DFT results

formula & space group & case & method & remark & result & experiment \\
\hline
Sc2Ge2Te5 & P-3m1 & +1% biaxial strain in the (0001) plane & rev-vdW-DF2 & - & volume 28.9 Å³/atom & - \\
ordered InSe$_{0.5}$S$_{0.5}$ & - & atomically thin sheet, uniaxial ΔL/L$_{0}$ = +4% along the in-plane direction orthogonal to a shortest lattice vector & LDA & - & electron affinity 4.88 eV & - \\
skippenite (Bi$_{2}$Se$_{2}$Te) & R-3m, no. 166 & - & LDA & - & volume 29.1 Å³/atom & volume 29.43 Å³/atom (diffraction) \\
Li2PbO3 & C2/c & - & PBEsol & doubtful & static dielectric constant 28.4 & - \\
MgPbGe$_{2}$N$_{4}$ & Cm, no. 8 & at a pressure of 8 GPa & PBE & - & mean electron effective mass 0.59 m_e & - \\
cinnabar-phase CdTe & - & biaxially strained by -3% in the (10-10) plane & CHGNet 0.3.0 (machine-learned potential) & - & energy relative to the unstrained cell 6.199 meV/atom; mean in-plane stress, positive in tension -1.058 GPa & - \\
NbW5IrPt & Pmm2 & - & PET-OMat-S (machine-learned potential) & without LO-TO splitting & highest zone-center phonon frequency 310 cm-1 & - \\
ilmenite NaBiO3 & R-3 & at 1.5 GPa & HSE06@PBE & - & calculated smallest direct gap 2.592 eV & - \\